According to DFT (PBEsol), Cs2SiS3 (C2/m) (-1.5% axial strain in the [010] direction) has a V/N of 32.1 Å3/atom.
At the HISS level, Cs2ThBr3Cl2I (Fmm2) shows a theoretical band gap Eg of 5.08 eV.
At the N12 level, IrIn2 (I4/mcm) shows a V/N of 19.6 Å3/atom.
According to DFT (r2SCAN), Rh4Bi4Se3S (R3) (-0.8% axial strain in the [11-20] direction) (remark: without LO-TO splitting) has a highest optical phonon frequency at Γ of 290 cm⁻¹.
According to DFT (PBEsol), molybdenum diboride (MoB2) (P63/mmc) has a V/N of 9.0 Å3/atom. In the lab, MoB2 (P6/mmm) shows a volume of 8.14 Å³/atom (diffraction).
At the r2SCAN+D3(BJ) level, Al2NP (P3m1) shows a formation energy from the elements of -0.82 eV atom⁻¹.
According to DFT (PBEsol), layered LiMoO2 (R-3m) has a N(E) within ~0.4 eV of EF of 0.241 states/eV per atom.
At the DFT (PBEsol) level, Zr2Au4ZnAl (P-3m1) (remark: without LO-TO splitting) shows a highest optical phonon frequency at Γ of 282 cm⁻¹.
At the DD-RSH-CAM level, ScAl4As5 (I-4) shows a theoretical band gap Eg of 2.50 eV.
According to hybrid DFT (HSE06), BaMgSn2Te4 (P2/m) has a theoretical band gap Eg of 0.39 eV.
According to DFT (r2SCAN), SrSnO3 (R-3c) has a V/N of 13.3 Å3/atom. In the lab, SrSnO3 (Pnma) shows a volume of 13.07 Å³/atom (diffraction).
At the DFT (r2SCAN) level, K2Li2SeTe (P4mm) ([110] axis strained by +2.4%, remaining dimensions unchanged) shows an ε(0) of 8.8.
At the optB88-vdW level, Pd5Pb7 (I4mm) (remark: doubtful: it includes the strain energy of another functional's geometry) shows a formation energy from the elements of -0.18 eV atom⁻¹.
At the PET-MAD-S 1.6+D3(BJ) (machine-learned potential) level, Cd3ZnSTe3 (P3m1) shows a bulk elastic modulus of 46 GPa.
At the DFT (PBEsol) level, CaSiP2O8 (C2/m) (remark: doubtful) shows a harmonic mean of the directional hole effective masses of 1.741 m0.
According to SG4, Cu3Au-type Mg3In (remark: without LO-TO splitting) has a highest optical phonon frequency at Γ of 244 cm⁻¹.